{"compound": "hexagonal BiTeCl", "space_group": "No. 186", "system": "uniaxial strain ε = +1.5% along [0001]", "method": "GW (G0W0 from PBE)", "calculated band gap [eV]": 1.92, "experimental value": "unstrained BiTeCl (polar hexagonal layered, P63mc): band gap 0.7 eV (optical spectroscopy)"}
{"compound": "Si3C2Ge", "space_group": "P3m1", "system": "at 1.5 GPa", "method": "DFT-PBEsol", "volume [Å³ per atom]": 12.8}
{"compound": "tetragonal MnPtSb", "space_group": "No. 131", "method": "DFT-PBEsol", "density of states within about 0.2 eV of the Fermi level [states/eV per atom]": 0.460, "spin polarisation near the Fermi level [%]": -11.31, "largest spin moment on one atom [μB]": 3.984, "experimental value": "MnPtSb (F-43m): ordered moment 4.02 μB (for Mn, XMCD sum rules)"}
{"compound": "Sc2RuFeO6", "space_group": "C2/m", "method": "DFT-PBEsol", "density of states within about 0.2 eV of the Fermi level [states/eV per atom]": 0.618, "spin polarisation near the Fermi level [%]": -36.02, "largest spin moment on one atom [μB]": 2.049}
{"compound": "monoclinic As₂Se₃", "space_group": "No. 12", "system": "(100) biaxial strain, ε = -1%", "method": "PBE+D3(BJ)", "lattice constant a [Å]": 13.32, "lattice constant b [Å]": 3.710, "lattice constant c [Å]": 9.188, "density [g/cm³]": 5.683, "mean distance to the nearest neighbour [Å]": 2.534, "shortest distance from Se to its first shell of neighbours [Å]": 2.461, "experimental value": "As2Se3 (C2/m): a = 13.37, b = 3.73, c = 9.31 Å (powder, diffraction, on the paper's own axes); unstrained As2Se3 (amorphous): density 4.61 g/cm³ (298 K)"}
{"compound": "monoclinic Hf₃NbO₈", "space_group": "No. 10", "method": "DFT-PBEsol", "volume [Å³ per atom]": 12.2}
{"compound": "half-Heusler TaFeSb", "method": "DFT-PBEsol", "mean electron effective mass [electron masses]": 0.34}
{"compound": "InGaAlP3", "space_group": "Cm", "system": "-3% uniaxial strain along [010]", "method": "RPBE", "calculated smallest direct gap [eV]": 1.522}
{"compound": "orthorhombic ScPb₂NbO₆", "space_group": "No. 25", "system": "(010) biaxial strain, ε = -3%", "method": "DFT-PBE", "lattice constant a [Å]": 3.886, "lattice constant b [Å]": 8.260, "lattice constant c [Å]": 4.350, "density [g/cm³]": 7.709, "mean distance to the nearest neighbour [Å]": 2.036, "shortest distance from Sc to its first shell of neighbours [Å]": 1.985}
{"compound": "MoSSe", "system": "sheet, -3% in-plane biaxial strain", "method": "PET-OMat-S (machine-learned potential)", "energy relative to the unstrained cell [meV/atom]": 23.93, "mean in-plane stress, positive in tension [N/m]": -4.381}
{"compound": "CsAuF2", "space_group": "R-3m", "method": "PW91", "mean electron effective mass [electron masses]": 0.54}
{"compound": "CuGe2", "space_group": "Fmmm", "method": "DFT-r2SCAN", "remark": "doubtful: it includes the strain energy of another functional's geometry", "formation energy [eV per atom]": 0.28}
{"compound": "As₄P₃I₃", "system": "sheet, +4% in-plane biaxial strain", "method": "HSE06@PBE", "calculated smallest direct gap [eV]": 0.414}
{"compound": "tetragonal SrZnOsO₄", "space_group": "No. 107", "system": "pressure: 3 GPa", "method": "r2SCAN+SOC", "density of states within about 0.2 eV of the Fermi level [states/eV per atom]": 0.394}
{"compound": "tetragonal NiAgIn₄", "space_group": "No. 97", "system": "(001) plane strained biaxially by +1%, remaining dimensions unchanged", "method": "DFT-r2SCAN", "calculated band gap [eV]": 0.00}
{"compound": "gamma-MoC", "space_group": "P-6m2", "method": "DFT-r2SCAN", "density of states within about 0.2 eV of the Fermi level [states/eV per atom]": 0.196, "mean Fermi velocity [10⁵ m/s]": 5.791}